Computed values

| Formula | Symmetry | expt. | Theory | Result |
|---|---|---|---|---|
| CsDyZnTe₃ | Cmcm | a = 4.384, b = 16.709, c = 11.619 Å (153 K, diffraction, on the paper's own axes) | revPBE | lattice constant a 4.494 Å; lattice constant b 17.832 Å; lattice constant c 11.880 Å |
| InCl₃ | C2/m | a = 6.415, b = 11.09, c = 6.292 Å (229.99 K, X-ray diffraction, on the paper's own axes) | DFT (r2SCAN) | lattice constant a 6.481 Å; lattice constant b 11.214 Å; lattice constant c 6.523 Å; cell angle β 108.69 degrees |
| Cs2HgCl4 | Pnma | a = 9.789, b = 7.541, c = 13.418 Å (diffraction, on the paper's own axes) | DFT (LDA) | lattice constant a 9.589 Å; lattice constant b 7.228 Å; lattice constant c 12.848 Å |
| Pb₇O₄(BO₃)Br₃ | C2/c | - | DFT (r2SCAN) | lattice constant a 16.480 Å; lattice constant b 8.953 Å; lattice constant c 21.557 Å |